First-principles data

r2SCAN+rVV10 predicts that TiMoSe2Te2 (space group P3m1, no. 156) has a lattice constant a of 3.519 Å and a lattice constant c of 26.87 Å.
r2SCAN+D3(BJ) gives Te substituting for Se (site 2 of 2) in W3ReS4Se4 (space group Pmm2) (1 in 8) a lattice constant a of 3.266 Å, a lattice constant b of 12.76 Å, a lattice constant c of 5.636 Å, a mean distance from the doped site to its 3 nearest neighbours of 2.694 Å and a change in volume per atom of 1.723 %.
r2SCAN meta-GGA predicts that an Au(Ag) center (site 2 of 2) in Ag3PSe4 (space group Pmn2_1, no. 31) (1 in every 12 substituted) has a lattice constant a of 8.005 Å, a lattice constant b of 7.274 Å, a lattice constant c of 6.767 Å, a mean distance from the doped site to its 6 nearest neighbours of 2.904 Å and a change in volume per atom of 1.025 %.
r2SCAN+D3(BJ) gives NbMo2ReS8 (space group Pmm2, no. 25) a lattice constant a of 3.233 Å, a lattice constant b of 11.96 Å and a lattice constant c of 5.558 Å.
HSE06 hybrid DFT gives Mg2Cd3S4Te (space group R3m, no. 160) a lattice constant a of 4.203 Å, a lattice constant c of 51.70 Å, a density of 4.042 g/cm³, a mean distance to the nearest neighbour of 2.538 Å and a shortest distance between two atoms of 2.445 Å.
r2SCAN meta-GGA predicts that an atomically thin sheet of Nb2Se has a lattice constant a of 3.393 Å and a height between the outermost atoms of 7.185 Å.
r2SCAN meta-GGA gives a Zn(Ag) center in AgCuGa4 (space group P4/mmm, no. 123) (1 in every 4 substituted) a lattice constant a of 4.100 Å, a lattice constant c of 6.188 Å, a mean distance from the doped site to its 8 nearest neighbours of 2.632 Å and a change in volume per atom of -0.849 %.
r2SCAN meta-GGA gives TiIrGe (space group Pnma) a lattice constant a of 6.295 Å, a lattice constant b of 3.943 Å and a lattice constant c of 7.362 Å. Experimentally, TiIrGe (Pnma) has a = 6.267, b = 3.944, c = 7.362 Å (polycrystal, 295 K, powder XRD, on the paper's own axes).
r2SCAN meta-GGA predicts that a Zn(Ni) center (site 1 of 3) in MgNi2O4 (space group C2/m, no. 12) (1 in every 8 substituted) has a lattice constant a of 10.03 Å, a lattice constant b of 5.818 Å, a lattice constant c of 5.859 Å, a mean distance from the doped site to its 6 nearest neighbours of 2.081 Å and a change in volume per atom of 0.678 %.
r2SCAN meta-GGA gives a Se(P) center (site 1 of 3) in Ga6NP3As2 (space group P1, no. 1) (1 in every 6 substituted) a lattice constant a of 3.848 Å, a lattice constant b of 6.600 Å, a lattice constant c of 10.13 Å, a mean distance from the doped site to its 4 nearest neighbours of 2.549 Å and a change in volume per atom of 2.148 %.
r2SCAN meta-GGA predicts that Zn substituting for Mn in AlB2-type MnB2 (space group P6/mmm) (1 in 8) has a lattice constant a of 3.011 Å, a lattice constant c of 3.090 Å, a mean distance from the doped site to its 12 nearest neighbours of 2.331 Å and a change in volume per atom of 2.676 %.
r2SCAN meta-GGA gives a Te(Sb) center (site 5 of 7) in In2Ga5Sb7 (space group P1, no. 1) (1 in every 14 substituted) a lattice constant a of 4.454 Å, a lattice constant b of 7.699 Å, a lattice constant c of 13.31 Å, a mean distance from the doped site to its 4 nearest neighbours of 2.783 Å and a change in volume per atom of 1.621 %.
GGA-PBEsol gives Cs2CO3 (space group P21/c) a lattice constant a of 6.113 Å, a lattice constant b of 10.32 Å and a lattice constant c of 8.001 Å.
r2SCAN meta-GGA gives half-Heusler MgPdSb a lattice constant a of 6.295 Å, a density of 6.724 g/cm³, a mean distance to the nearest neighbour of 2.726 Å and a shortest distance between two atoms of 2.726 Å. Measurements on MgPdSb (F-43m) find a = 6.284 Å (polycrystal, powder XRD).
r2SCAN meta-GGA predicts that Zn5S4Se (space group I-4m2, no. 119) has a lattice constant a of 3.851 Å, a lattice constant c of 27.19 Å, a density of 4.399 g/cm³, a mean distance to the nearest neighbour of 2.349 Å and a shortest distance between two atoms of 2.340 Å.
r2SCAN meta-GGA gives a Pd(Ni) center (next to 1 Pt and 7 Si) in PtNi3Si5 (space group P3m1, no. 156) (1 in every 12 substituted) a lattice constant a of 3.756 Å, a lattice constant c of 10.01 Å, a mean distance from the doped site to its 8 nearest neighbours of 2.503 Å and a change in volume per atom of 1.783 %.
r2SCAN+D3(BJ) gives 1T-SnSe2 a lattice constant a of 3.826 Å and a lattice constant c of 6.219 Å. As measured, it has a = 3.81, c = 6.14 Å (single crystal).
GGA-PBEsol gives Ce2Ni5C3 (space group P4/mbm, no. 127) a lattice constant a of 8.195 Å and a lattice constant c of 3.843 Å. Measurements on Ce2Ni5C3 (P4/mbm) find a = 8.307, c = 3.979 Å (tetragonal).
HSE06 hybrid DFT gives BaPdO3 (space group C2/m) a lattice constant a of 10.06 Å, a lattice constant b of 5.707 Å, a lattice constant c of 5.298 Å, a density of 6.493 g/cm³, a mean distance to the nearest neighbour of 2.138 Å and a β of the conventional cell of 101.1 °.
r2SCAN meta-GGA gives Pt2NiSi4 (space group R-3m, no. 166) a lattice constant a of 3.779 Å, a lattice constant c of 25.30 Å, a density of 8.935 g/cm³, a mean distance to the nearest neighbour of 2.379 Å and a shortest distance between two atoms of 2.375 Å.
r2SCAN meta-GGA predicts that a Te(S) center (4-fold site) in V3S4 (space group P6_3/m, no. 176) (1 in every 16 substituted) has a lattice constant a of 9.194 Å, a lattice constant c of 3.251 Å, a mean distance from the doped site to its 4 nearest neighbours of 2.694 Å and a change in volume per atom of 1.690 %.
GGA-PBEsol predicts that Zn substituting for Cu (next to 6 Ag and 6 Cu) in CoAg3Cu4 (space group R3m) (25% Zn) has a lattice constant a of 2.705 Å, a lattice constant c of 51.81 Å, a mean distance from the doped site to its 12 nearest neighbours of 2.737 Å and a change in volume per atom of 2.147 %.
rVV10 predicts that P substituting for S (site 4 of 8) in Ta2WSnS8 (space group P1) (1 in 16) has a lattice constant a of 3.408 Å, a lattice constant b of 5.968 Å, a lattice constant c of 12.73 Å, a mean distance from the doped site to its 3 nearest neighbours of 2.556 Å and a change in volume per atom of 0.911 %.
r2SCAN meta-GGA predicts that Sn substituting for Sb (site 2 of 2) in Sc5Sb4Bi (space group Immm) (25% Sn) has a lattice constant a of 4.150 Å, a lattice constant b of 5.918 Å, a lattice constant c of 21.03 Å, a mean distance from the doped site to its 6 nearest neighbours of 2.957 Å and a change in volume per atom of 0.154 %.
r2SCAN meta-GGA gives AgMnInTe3 (space group P1) a lattice constant a of 4.540 Å, a lattice constant b of 6.445 Å and a lattice constant c of 7.856 Å.
r2SCAN meta-GGA predicts that a Ge(Si) center in YPt2Si (space group Pnma, no. 62) (1 in every 8 substituted) has a lattice constant a of 7.324 Å, a lattice constant b of 6.939 Å, a lattice constant c of 5.523 Å, a mean distance from the doped site to its 9 nearest neighbours of 2.718 Å and a change in volume per atom of 0.569 %.
r2SCAN meta-GGA predicts that a Ni(Al) center in LaYAl2 (space group Fm-3m, no. 225) (1 in every 16 substituted) has a lattice constant a of 7.393 Å, a mean distance from the doped site to its 8 nearest neighbours of 3.111 Å and a change in volume per atom of -0.761 %.
r2SCAN meta-GGA gives La2CoCuO6 (space group R-3, no. 148) (remark: doubtful) a lattice constant a of 5.529 Å, a lattice constant c of 13.13 Å, a density of 7.110 g/cm³, a mean distance to the nearest neighbour of 2.048 Å and a shortest distance between two atoms of 1.944 Å.
r2SCAN+D3(BJ) gives CuAu-ordered CuAlSe2 a lattice constant a of 3.862 Å and a lattice constant c of 5.656 Å.
r2SCAN meta-GGA gives Al5N4As (space group Cm) a lattice constant a of 5.537 Å, a lattice constant b of 16.82 Å and a lattice constant c of 3.172 Å.
r2SCAN+D3(BJ) gives a Nb(Ta) center in TaWS2Te2 (space group P-6m2, no. 187) (11.1% Nb-doped) (remark: doubtful: the cells may differ in a second way, such as a distortion that only some of them made, so their differences needn't come from the stated change) a lattice constant a of 3.411 Å, a lattice constant c of 13.21 Å, a mean distance from the doped site to its 6 nearest neighbours of 2.513 Å and a change in volume per atom of 0.188 %.
r2SCAN meta-GGA predicts that B substituting for C in HfRu3C (space group Pm-3m) (1 in 8) has a lattice constant a of 4.063 Å, a mean distance from the doped site to its 6 nearest neighbours of 2.059 Å and a change in volume per atom of 0.275 %.